First-principles data

Cu replacing Ni (Cu_{Ni}) (site 2 of 2) in Fe2CoNi3B6 [Amm2] (1/6 substitution) was studied in r²SCAN, where its density of electronic states g(E) within roughly 0.4 eV on either side of the Fermi level equals 0.311 states/eV per atom, its spin polarization P close to the Fermi level equals -8.25 %, its net spin magnetisation per cell equals 7.284 μB and its largest single-site spin moment (m_max) equals 1.710 μB.
BaEuTi2O6 [I-42m] was studied in LDA (remark: doubtful: the cell and its end members may not have kept one structure), where its mixing enthalpy with respect to I4/mcm EuTiO3 and I4/mcm BaTiO3 equals 17.44 meV/atom.
YCoO3 [R-3c] was studied in PBEsol (remark: doubtful: it includes the strain energy of another functional's geometry), where its formation energy per atom equals -2.32 eV atom⁻¹.
A neutral vacancy on the Cd sublattice (V_{Cd}) in CdZn3S2Se2 [P3m1] (32-site supercell, all Δμ = 0 relative to the elemental phases) was studied in PBE+D3 (remark: doubtful), where its formation energy E_f equals 2.44 eV.
Within PBE, SnSi2O6 [C2] is found to have a low-frequency dielectric constant of 5.7.
Within PBEsol, the MnCoAs (1 0 0) surface [P4/nmm] (9.0 Å thick film) is found to have an E_vac − EF of 4.56 eV.
As measured, the (110) surface of AlSb (F-43m) has an electron affinity of 3.6 eV ((110) face, photoelectric threshold minus the band gap). the AlSb (1 1 0) surface (4.4 Å thick film) was studied in PBEsol, where its electron affinity χ equals 3.81 eV.
Within PET-MAD-S 1.6 (machine-learned potential), the NbMo2 (1 0 0) surface [Fmmm] (8.0 Å thick film) is found to have a specific surface energy of 3.12 J/m2.
Within Stillinger-Weber (force field), Cd4ZnS3Se2 [Imm2] is found to have a G_VRH of 34.49 GPa, a Young's modulus (Voigt–Reuss–Hill average) of 87.23 GPa, a Hill-averaged Poisson ratio of 0.265, a longitudinal wave speed cL in a polycrystal of 4.575 km s⁻¹, a transverse acoustic velocity vT in polycrystalline form of 2.589 km s⁻¹ and a Debye temperature derived from elastic moduli of 293.9 K.
Zn replacing Al (Zn_{Al}) (site 3 of 3) in InAlSe2 [Cm] (Zn doping level: 16.7%) was studied in rev-vdW-DF2+U (remark: doubtful: the moment doesn't fit the electron count, so bands are partly filled on this k-mesh), where its net spin magnetisation per cell equals 0.828 μB and its largest single-site spin moment (m_max) equals 0.097 μB.
When KAg3Se2 (C2/m) is measured, the volume is 23.98 Å³/atom (diffraction). KAg3Se2 [C2/m] was studied in PBE, where its volume per atom equals 24.9 Å³/atom.
Within PBEsol, SnGeO4 [I4_1md] is found to have a theoretical density of 6.518 g/cm^3, an average distance from each atom to its closest neighbor of 1.914 Å, a lattice constant a of 6.528 Å, a c-axis lattice parameter of 6.106 Å and an average distance between Sn and its 6 nearest neighbours of 2.047 Å.
The (110) surface of Mg3Zn2O5 [I4/mmm] (6.4 Å film) was studied in PBE, where its IP equals 4.90 eV.
CaMgGe2Si2 [R3m] was studied in PBEsol, where its lattice constant a equals 3.842 Å and its c-axis lattice parameter equals 29.52 Å.
Within SevenNet-0 (machine-learned potential), the NiW (1 1 0) surface [P4/mmm] (11.2 Å thick film) is found to have a specific surface energy of 2.87 J/m2.
Sn2SiGe [P-4m2] was studied in r²SCAN (remark: doubtful: it includes the strain energy of another functional's geometry), where its mixing enthalpy with respect to P-4m2 SiGe3 and P-4m2 Sn3Si equals 14.37 meV/atom.